Compound & Symmetry & Case & experimental value & Method & Remark & Volume [Å³/atom] \\
\hline
rhombohedral KCN & R3m & under an applied pressure of 10 GPa & - & MACE-MPA-0+D3(BJ) (machine-learned potential) & - & 15.2 \\
cubic WCoCu₄ & F4̄3m & - & - & HSE & - & 12.5 \\
C2F4 & P21/c & at 2 GPa & - & r2SCAN+D3(BJ) & - & 10.6 \\
orthorhombic Sr₃GeH₂ & Cmcm & - & - & PET-OMat-S (machine-learned potential) & - & 25.8 \\
tetragonal RbCl₂ & I4/mmm & - & - & HSE & - & 38.7 \\
orthorhombic Rh₃CuAl₄ & Pmmm & - & - & GGA-PBEsol & - & 13.1 \\
tetragonal TbYIn₂Al₄ & P4/mmm & - & - & r²SCAN & - & 20.8 \\
triclinic C₈H₁₀ClN₃O & P1̄ & under an applied pressure of 0.5 GPa & C8H10ClN3O (P-1) at ambient pressure: volume 10.06 Å³/atom (150 K, diffraction) & PET-OMAD-S+D3(BJ) (machine-learned potential) & doubtful: it relaxed to a cell whose proportions differ from the given one's by over 8% & 9.2 \\
cubic Cr₆InSi & Pm3̄ & under biaxial strain of -1% in the (001) plane & - & GGA-PBEsol & - & 12.1 \\
ZrCoGe2 & P4/nmm & - & - & GGA-PBEsol & - & 15.6 \\
orthorhombic TaIr₂ & Cmmm & uniaxial strain ε = -4.5% along [100] & - & GGA-PBEsol & - & 14.9 \\
hexagonal Pd₂Si₃ & P6₃/mmc & - & - & MS0 & - & 15.5 \\
triclinic C₄H₆N₂O₄ & P1̄ & under an applied pressure of 3 GPa & C4H6N2O4 (P-1) at ambient pressure: volume 9.08 Å³/atom (150 K, diffraction) & r2SCAN+D3(BJ) & - & 7.7 \\
orthorhombic PbSiGe₂ & Pmm2 & under biaxial strain of +0.75% in the (001) plane & - & r²SCAN & - & 26.4 \\
GaB3N2P2 & Pm & - & - & PET-MAD-S 1.6 (machine-learned potential) & - & 11.9 \\
Zr3Te2 & I4/mmm & +3% biaxial strain in the (001) plane & - & rev-vdW-DF2 & - & 26.0 \\
cubic Cu₆SnTeS₈ & F4̄3m & - & - & r²SCAN & - & 19.3 \\
hashemite (BaCrO₄) & - & - & volume 15.38 Å³/atom (diffraction) & r²SCAN & - & 15.5 \\
tetragonal BaAl₂SnO₆ & P4/mmm & - & - & BEEF-vdW & - & 11.2 \\
trigonal TiCo₂PtSi₅ & P3m1 & - & - & r²SCAN & - & 14.1 \\
rhombohedral Zn₂STe & R3m & - & - & Stillinger-Weber (force field) & - & 24.2 \\
tetragonal MgGeAs₂ & I4̄2d & under an applied pressure of 0.5 GPa & - & HSE & - & 24.4 \\
orthorhombic HfTi₂Cu₄Si₄ & Imm2 & under biaxial strain of -1% in the (010) plane & - & GGA-PBEsol & - & 13.5 \\
Sn8S4SeTe3 & C2/m & - & - & GGA-PBEsol & - & 26.5 \\
Ru3AlCo3 & R3m & -1.2% uniaxial strain along [0001] & - & GGA-PBEsol & not the ground state & 12.2 \\
monoclinic NbNO₂F₆ & C2/m & under an applied pressure of 1 GPa & - & rev-vdW-DF2 & - & 13.0 \\
orthorhombic Al₆N₃P₂As & Pmm2 & under an applied pressure of 8 GPa & - & r²SCAN & - & 11.7 \\
cubic Sr₂HgGe & Fm3̄m & - & - & GGA-PBEsol & - & 28.9 \\
Pt4GeS5 & R-3m & - & - & HSE & - & 16.0 \\
tetragonal Li₂TlAsS₄ & I4̄2m & under biaxial strain of +0.5% in the (100) plane & - & r²SCAN & - & 22.7 \\
MgSn2Se2Te & Fmm2 & - & - & PET-OMat-S (machine-learned potential) & - & 27.6 \\
Ga2AlB2As5 & P1 & Cm order with 42% unlike pairs & - & r²SCAN & - & 18.9 \\